compound & symmetry & system & method & remark & result & lab value \\
\hline
H1 Mn1 Ti1 (011) & Pmma & - & r2SCAN & - & surface energy σ 2.2 J m⁻² & - \\
Mg3 Mn2 N4 & Cm & - & r2SCAN & - & V/N 10 Å^3/atom & - \\
Ca6 Li1 Ni3 O12 & P1 & - & r2SCAN & - & V/N 11 Å^3/atom & - \\
Co5 Si3 & P6_3/mcm & - & r2SCAN & - & density 7.20 g cm⁻³; energy relative to the most stable decomposition products 47 meV/atom; cohesive energy (E_coh) 5.02 eV per atom; total DOS at the Fermi energy 0.59 per eV per atom & - \\
Al1 Au1 & P2_12_12_1 & - & r2SCAN & - & upper band edge of the filled d manifold -4.22 eV & - \\
Se1 Te1 W1 & Cm & - & G0W0 from r2SCAN (with r2SCAN's spin-orbit coupling added) & - & calculated lowest direct G₀W₀ quasiparticle gap including SOC 1.25 eV; calculated G0W0+SOC direct–fundamental gap difference 0.11 eV & - \\
Co15 Lu2 Ru2 & Cm & - & r2SCAN & - & formation energy -0.1 eV per atom & - \\
O6 Rh2 W1 (110) & P4_2/mnm & - & r2SCAN & - & surface energy σ 1.3 J m⁻² & - \\
Cr5 S8 & C2/m & - & r2SCAN & - & V/N 17 Å^3/atom & - \\
Fe9 Ge1 (110) & C2 & - & r2SCAN & - & surface energy σ 2.1 J m⁻² & - \\
Al2 Cu1 N4 P1 (101) & I-42m & - & r2SCAN & - & ionization potential 4.7 eV & - \\
Ce6 Fe2 Ga1 & C2/m & - & r2SCAN & - & density 8.13 g cm⁻³; energy relative to the most stable decomposition products 27 meV/atom; cohesive energy (E_coh) 4.12 eV per atom & - \\
Y2Zr2O2N2I3F & C2/m & - & diffusion Monte Carlo on cohesion (with LDA's fixed nodes, against r2SCAN+rVV10) & - & cohesive energy correction ΔE_coh from diffusion quantum Monte Carlo -0.04 eV per atom & - \\
Mn2TaSi & Fm-3m & - & r2SCAN & - & V/N 12 Å^3/atom & - \\
TeO3 (tellurium trioxide) & Fd-3m & - & r2SCAN & - & formation energy -0.9 eV per atom & TeO3 (R-3c): formation enthalpy -348 kJ/mol (298 K) \\
N1 Ni6 Y3 & Immm & - & r2SCAN & the magnetic order is undecided & maximum local magnetic moment 0.24 μ_B; saturation magnetisation μ_0M_s 0.07 T; modulus of the electron spin polarization P(E_F) 19 %; energy advantage of parallel spin alignment over the best alternative arrangement 0.0 meV per magnetic atom & - \\
Hg1 Rb2 Sn1 Te4 & I-42m & - & G0W0 with spin-orbit coupling & - & calculated bandgap 1.4 eV & - \\
YCoGaTe5 & C2/m & - & r2SCAN+rVV10 & the magnetic order is undecided & maximum local magnetic moment 0.51 μ_B; saturation magnetisation μ_0M_s 0.01 T; modulus of the electron spin polarization P(E_F) 47 %; energy advantage of parallel spin alignment over the best alternative arrangement 0.0 meV per magnetic atom & - \\
Bi2 Ge1 Po2 Te2 & R-3m & start: HSE06 & G0W0 from HSE06 with spin-orbit coupling & - & G0W0 class margin 0.10 eV; signed inversion gap at the G0W0 level (negative when bands are inverted) -0.10 eV; persistent inversion energy in the single-shot GW approximation -0.10 eV & - \\
In5 Pd7 & C2/m & - & r2SCAN & - & V/N 17 Å^3/atom & - \\
Ru2 Se4 Sn1 & Aea2 & spin-restricted & r2SCAN+rVV10 & - & V/N 21 Å^3/atom & - \\
Ga8 Si1 & P4_2/n & - & r2SCAN & - & V/N 19 Å^3/atom & - \\
Nd2TiVO6 & I4/m & - & r2SCAN & 4f moments left out & maximum local magnetic moment 1.81 μ_B; saturation magnetisation μ_0M_s 0.00 T; modulus of the electron spin polarization P(E_F) 0.00 %; energy advantage of parallel spin alignment over the best alternative arrangement -47.9 meV per magnetic atom & - \\
Se4 V3 & C2/m & - & r2SCAN+rVV10 & - & V/N 19 Å^3/atom & volume 18.24 Å³/atom (diffraction) \\
Mn1 O3 Pb2 & Pmmn & - & r2SCAN+U+rVV10 & - & V/N 18 Å^3/atom & - \\
Be2 O7 Sb2 (103) & P-1 & - & PBEsol & - & surface energy σ 1.1 J m⁻² & - \\
KOsO3 & R-3 & - & r2SCAN & - & magnetic moment 0.0 Bohr magnetons per atom & - \\
DyMo2Fe10 & Immm & (100) surface & r2SCAN & - & surface energy σ 2.4 J m⁻² & - \\
In2 Se2 Te1 & I4_1md & - & r2SCAN+rVV10 & - & density 5.05 g cm⁻³; energy relative to the most stable decomposition products 9 meV/atom; cohesive energy (E_coh) 3.22 eV per atom & - \\
Ag1 La1 & P2_1/m & spin-restricted & r2SCAN & - & V/N 29 Å^3/atom & Ag1 La1 (Pm-3m): volume 26.58 Å³/atom (diffraction) \\
YCu2O4 & C2/c & transition: Néel & HSE06 fit to orders & from a doubtful fit & molecular-field Néel point (HSE06 fit to ordered spin states) 16 K; Curie-Weiss temperature from HSE06 energy mapping 2 K; width of the magnon spectrum from mapping HSE06 energies of magnetic orders onto a spin model 12 meV; spin-wave velocity (HSE06, total-energy mapping) 3.1 km s⁻¹ & - \\
Al2 Ca1 F9 K1 & C222_1 & - & r2SCAN & - & magnetic moment 0.0 Bohr magnetons per atom & - \\